Computed values

tetragonal LaNi$_2$Si$_2$ (space group I4/mmm, tetragonal) / PET-MAD-S 1.6 (machine-learned potential) / lowest zone-center optical phonon frequency (negative if imaginary) 132.2 cm-1
trigonal Mg$_2$HgO$_3$ (space group P$\bar{3}$m1, trigonal) / PBEsol / V/N 10.9 A^3/atom
orthorhombic CrAlF$_5$ (space group Immm, orthorhombic) / LDA / DOS within ~0.2 eV of E$_F$ 0.207 states/eV per atom / spin polarization near the Fermi level 100 % / largest local spin magnetic moment μ$_{spin}$ 3.953 μB
monoclinic In$_2$AlGaO$_6$ (space group Cm, monoclinic) / SevenNet-0 (machine-learned potential) / V/N 12.5 A^3/atom
MoTe$_2$, two-dimensional crystal, both in-plane lattice constants changed by +1.2% / PBEsol / mean distance to the closest neighbouring atom 2.713 Å / height difference Δz between the highest and lowest atoms 3.580 Å / minimum distance from Te to its nearest neighbors 2.713 Å / maximum distance from Te to its first-shell neighbors 2.713 Å
rhombohedral Mg$_3$Zn$_2$O$_5$ (space group R$\bar{3}$m, rhombohedral), at 8 gigapascals / rigid-ion Morse (force field) / V/N 9.0 A^3/atom
zinc-blende LiCl / vdW-DF / V/N 22.4 A^3/atom; vs experiment: LiCl (Fm-3m): volume = 17.00 Å³/atom (diffraction)
InN (space group P-6m2), started as P-6m2 / r²SCAN+D3(BJ) (remark: doubtful: it includes the strain energy of another functional's geometry) / energy difference ΔE with respect to the wurtzite phase 376.8 meV per atom
rhombohedral Li$_2$SbNbO$_6$ (space group R$\bar{3}$, rhombohedral), [11$\bar{2}$0] axis strained uniaxially by +1% / PET-OMat-S (machine-learned potential) / strain energy per atom 0.713 meV per atom / axial stress under uniaxial loading (tensile positive) 2.067 GPa
FeI2, sheet, -1.2% biaxial strain in its plane / PW91 / DOS within ~0.2 eV of E$_F$ 1.030 states/eV per atom / spin polarization near the Fermi level -99.47 % / largest local spin magnetic moment μ$_{spin}$ 3.299 μB / strain energy per atom 2.139 meV per atom / mean normal membrane stress (tension positive) -0.542 N/m
TiIr3O8 (space group C2/m) / SevenNet-l3i5 (machine-learned potential) / lowest zone-center optical phonon frequency (negative if imaginary) 110.7 cm-1
monoclinic HfZr$_2$O$_6$ (space group C2, monoclinic), +2.4% strain along the [100] axis, no transverse cell relaxation / PBEsol / mean distance to the closest neighbouring atom 1.955 Å / minimum distance from O to its nearest neighbors 1.948 Å / maximum distance from O to its first-shell neighbors 1.970 Å
tetragonal SrSbP (space group P4/nmm, tetragonal), ε$_{biax}$ = +2.4% in the (001) plane / PBEsol / V/N 29.3 A^3/atom
orthorhombic Ca$_2$OsO$_4$ (space group Cmce, orthorhombic) / MACE-MPA-0 (machine-learned potential) / lowest zone-center optical phonon frequency (negative if imaginary) -111.5 cm-1
rhombohedral GeSi$_2$N$_4$ (space group R3m, rhombohedral) / PBEsol / harmonic mean of the directional hole effective masses 0.837 m_e
HfSe$_2$, two-dimensional crystal, in the HfS$_2$ lattice / PET-OMAD-S (machine-learned potential) / lowest zone-center optical phonon frequency (negative if imaginary) 93.30 cm-1
Cu3Sn (space group P63/mmc), +3% uniaxial strain along [1-100], other dimensions held / r²SCAN (remark: doubtful: the k-mesh, or the interpolation on it, may be too coarse; without LO-TO splitting) / highest-frequency Γ mode without LO–TO splitting 214 cm-1
tetragonal BiSi$_2$TaO$_8$ (space group I$\bar{4}$m2, tetragonal) / r²SCAN / harmonic mean of the directional hole effective masses 0.594 m_e
Ti2NbC2N (space group I4mm) / LAK / DOS within ~0.2 eV of E$_F$ 0.325 states/eV per atom
cubic TiNi$_4$Al (space group F$\bar{4}$3m, cubic) / MACE-MPA-0 (machine-learned potential) / E$_{form}$ -0.41 eV per atom
tetragonal BaTiO3 (space group P4mm), +2% biaxial strain in the (001) plane / HSE06 / computed direct gap E$_g$,dir 3.393 eV; vs experiment: unstrained BaTiO3 (tetragonal, P4mm): smallest direct gap = 3.05 eV (single crystal, 298 K, from k^2 extrapolation, optical absorption edge)
demicheleite-(I) (BiSI) (space group Pnma) / AM05 / computed band gap E$_g$ 1.73 eV; vs experiment: band gap = 1.63 eV (band-edge photoluminescence peak at room temperature)
bct Sn (space group I4/mmm, tetragonal) / LDA / DOS within ~0.2 eV of E$_F$ 0.526 states/eV per atom / mean Fermi velocity ⟨v$_F$⟩ 15.00 10⁵ m/s
rhombohedral Ta$_5$W$_2$C$_7$ (space group R$\bar{3}$m, rhombohedral), at 2.5 gigapascals / r²SCAN / lattice parameter along the a axis 3.129 Å / lattice parameter c 53.60 Å / ρ 14.87 g/cm^3 / mean distance to the closest neighbouring atom 2.200 Å / minimum distance from C to its nearest neighbors 2.157 Å / maximum distance from C to its first-shell neighbors 2.235 Å